First-principles data

- ordered Tl2Si0.5Ge0.5S5 (P1, #1): DFT (r2SCAN) crystal density 4.436 g/cm³, average nearest-neighbor distance 2.276 Å, lattice parameter along the a axis 7.288 Å, b-axis length 7.317 Å, length of lattice vector c 10.34 Å, avg. NN distance at the Tl site (4 neighbors) 2.598 Å
- PdGeTe4 (P2/m, #10): r2SCAN+D3(BJ) crystal density 7.217 g/cm³, average nearest-neighbor distance 2.717 Å, lattice parameter along the a axis 6.433 Å, b-axis length 4.023 Å, length of lattice vector c 6.740 Å, interaxial angle β in the conventional cell 114.6 °
- Hg4Zn2Se5Te (P3m1): DFT (r2SCAN) crystal density 7.125 g/cm³, average nearest-neighbor distance 2.607 Å, lattice parameter along the a axis 4.283 Å, avg. NN distance at the Hg site (4 neighbors) 2.684 Å
- SnCd3Se4 (I4/mmm, #139): DFT (r2SCAN) crystal density 6.670 g/cm³, average nearest-neighbor distance 2.845 Å, lattice parameter along the a axis 5.786 Å, length of lattice vector c 11.48 Å, avg. NN distance at the Cd site (6 neighbors) 2.877 Å
- Hf5Ga3 (P6_3/mcm, #193): DFT (r2SCAN) crystal density 11.80 g/cm³, average nearest-neighbor distance 2.751 Å, lattice parameter along the a axis 7.943 Å, length of lattice vector c 5.674 Å, average distance from the Hf site to its first coordination shell 2.813 Å; vs experimental value: a = 7.962, c = 5.677 Å (diffraction)
- ordered In0.4Sc0.6N (R3m, #160): DFT (r2SCAN) crystal density 4.816 g/cm³, average nearest-neighbor distance 2.121 Å, lattice parameter along the a axis 3.494 Å, length of lattice vector c 42.51 Å, avg. NN distance at the Sc site (4 neighbors) 2.120 Å
- ordered CdSiP0.5As1.5 (Cm, #8), P1 chemical order, 50% hetero-pairs: DFT (r2SCAN) crystal density 4.722 g/cm³, average nearest-neighbor distance 2.350 Å, lattice parameter along the a axis 11.44 Å, b-axis length 8.028 Å, length of lattice vector c 8.217 Å, interaxial angle β in the conventional cell 90.16 °
- NiGeTe2 (P4/nmm, #129): r2SCAN+rVV10 crystal density 6.390 g/cm³, average nearest-neighbor distance 2.448 Å, lattice parameter along the a axis 5.108 Å, length of lattice vector c 7.701 Å, avg. NN distance at the Te site (4 neighbors) 2.704 Å
- BeZn2Te3 (Cmc2_1, #36): DFT (r2SCAN) crystal density 5.468 g/cm³, average nearest-neighbor distance 2.515 Å, lattice parameter along the a axis 12.60 Å, b-axis length 7.277 Å, length of lattice vector c 6.923 Å, avg. NN distance at the Zn site (4 neighbors) 2.645 Å
- ReNiZn4Cd2 (P4/mmm): DFT (PBEsol) crystal density 10.39 g/cm³, average nearest-neighbor distance 2.702 Å, lattice parameter along the a axis 5.651 Å, length of lattice vector c 3.660 Å, avg. NN distance at the Re site (12 neighbors) 2.757 Å
- Cu3NO3Se (R3c): DFT (PBEsol) crystal density 5.430 g/cm³, average nearest-neighbor distance 1.783 Å, lattice parameter along the a axis 7.962 Å, length of lattice vector c 11.08 Å
- Au3Ni4 (C2/m, #12): DFT (r2SCAN) crystal density 14.36 g/cm³, average nearest-neighbor distance 2.525 Å, lattice parameter along the a axis 8.187 Å, b-axis length 3.888 Å, length of lattice vector c 6.129 Å, interaxial angle β in the conventional cell 101.8 °
- Cd8Al (I4/mmm): DFT (PBEsol) crystal density 8.309 g/cm³, average nearest-neighbor distance 3.053 Å, lattice parameter along the a axis 9.244 Å, length of lattice vector c 4.333 Å, avg. NN distance at the Cd site (12 neighbors) 3.078 Å
- NaCrF6 (Fm-3m, #225): DFT (r2SCAN) crystal density 2.418 g/cm³, average nearest-neighbor distance 1.834 Å, lattice parameter along the a axis 8.037 Å, avg. NN distance at the Cr site (6 neighbors) 1.776 Å
- SrLa2Al2Ge4 (P-1, #2), C2/m-ordered: DFT (r2SCAN) crystal density 5.497 g/cm³, average nearest-neighbor distance 2.744 Å
- Au5Zn4Si (P4/mmm, #123): DFT (r2SCAN) crystal density 13.35 g/cm³, average nearest-neighbor distance 2.746 Å, lattice parameter along the a axis 3.296 Å, length of lattice vector c 14.60 Å, avg. NN distance at the Si site (14 neighbors) 2.939 Å
- MnFe8Ru3Pd4 (P4mm): DFT (PBEsol) (remark: doubtful) crystal density 10.37 g/cm³, average nearest-neighbor distance 2.553 Å, lattice parameter along the a axis 2.599 Å, length of lattice vector c 29.20 Å, average distance from the Ru site to its first coordination shell 2.593 Å
- KLaRu2O6 (P4/mmm, #123): DFT (r2SCAN) crystal density 6.455 g/cm³, average nearest-neighbor distance 2.117 Å, lattice parameter along the a axis 3.940 Å, length of lattice vector c 7.892 Å, avg. NN distance at the K site (12 neighbors) 2.881 Å
- CoPd5 (Amm2): DFT (PBEsol) crystal density 11.62 g/cm³, average nearest-neighbor distance 2.650 Å, lattice parameter along the a axis 4.442 Å, b-axis length 2.717 Å, length of lattice vector c 14.00 Å, avg. NN distance at the Pd site (12 neighbors) 2.717 Å
- NbMo2Te6 (P-6m2, #187): r2SCAN+rVV10 crystal density 7.133 g/cm³, average nearest-neighbor distance 2.750 Å, lattice parameter along the a axis 3.591 Å, avg. NN distance at the Nb site (6 neighbors) 2.785 Å
- Mg2PN3 (Cmce, #64): DFT (r2SCAN) crystal density 3.342 g/cm³, average nearest-neighbor distance 1.773 Å, lattice parameter along the a axis 5.063 Å, b-axis length 9.544 Å, length of lattice vector c 10.00 Å, average distance from the Mg site to its first coordination shell 2.319 Å
- SrAu5 (P6/mmm, #191): DFT (PBEsol) crystal density 14.35 g/cm³, average nearest-neighbor distance 2.871 Å, lattice parameter along the a axis 5.595 Å, length of lattice vector c 4.578 Å, avg. NN distance at the Sr site (18 neighbors) 3.486 Å; vs experimental value: a = 5.627, c = 4.616 Å (diffraction)
- VMoFe2As4 (Pm, #6): DFT (r2SCAN) crystal density 7.566 g/cm³, average nearest-neighbor distance 2.429 Å, lattice parameter along the a axis 5.797 Å, b-axis length 3.382 Å, length of lattice vector c 6.250 Å, interaxial angle β in the conventional cell 90.34 °
- Ga4Al3N4As3 (R3m): DFT (r2SCAN) crystal density 4.854 g/cm³, average nearest-neighbor distance 2.079 Å, lattice parameter along the a axis 3.509 Å, length of lattice vector c 61.65 Å, avg. NN distance at the N site (4 neighbors) 2.057 Å
- Zr3Fe2Cu (P4/mmm): DFT (PBEsol) crystal density 7.864 g/cm³, average nearest-neighbor distance 2.723 Å, lattice parameter along the a axis 3.126 Å, length of lattice vector c 9.700 Å, avg. NN distance at the Cu site (8 neighbors) 2.797 Å
- Ga4GeSe3 (P2/c, #13): DFT (r2SCAN) crystal density 6.084 g/cm³, average nearest-neighbor distance 2.641 Å, lattice parameter along the a axis 6.622 Å, b-axis length 7.738 Å, length of lattice vector c 6.642 Å, interaxial angle β in the conventional cell 109.3 °
- Mn3Co3Ni4 (P3m1, #156): DFT (PBEsol) crystal density 9.284 g/cm³, average nearest-neighbor distance 2.401 Å, lattice parameter along the a axis 2.454 Å, length of lattice vector c 19.77 Å, avg. NN distance at the Mn site (12 neighbors) 2.426 Å
- MgLa2TiO6 (R-3, #148): hybrid DFT (HSE06) crystal density 6.144 g/cm³, average nearest-neighbor distance 2.047 Å, lattice parameter along the a axis 5.578 Å, length of lattice vector c 13.42 Å, avg. NN distance at the Ti site (6 neighbors) 1.948 Å
- SnC (R3m, #160): hybrid DFT (HSE06) crystal density 6.833 g/cm³, average nearest-neighbor distance 2.176 Å, lattice parameter along the a axis 3.554 Å, length of lattice vector c 252.6 Å, avg. NN distance at the Sn site (4 neighbors) 2.177 Å
- Zn5Sc3 (Cmmm): DFT (PBEsol) crystal density 5.659 g/cm³, average nearest-neighbor distance 2.748 Å, lattice parameter along the a axis 6.642 Å, b-axis length 9.148 Å, length of lattice vector c 4.460 Å, average distance from the Zn site to its first coordination shell 2.932 Å
- TaRhGa (Pnma, #62): DFT (PBEsol) crystal density 12.86 g/cm³, average nearest-neighbor distance 2.548 Å, lattice parameter along the a axis 6.229 Å, b-axis length 3.929 Å, length of lattice vector c 7.460 Å, avg. NN distance at the Ta site (16 neighbors) 3.029 Å
- Ge2SnS2Te (P-3m1): DFT (r2SCAN) crystal density 5.372 g/cm³, average nearest-neighbor distance 2.816 Å, lattice parameter along the a axis 4.057 Å, length of lattice vector c 9.881 Å, avg. NN distance at the Ge site (6 neighbors) 2.857 Å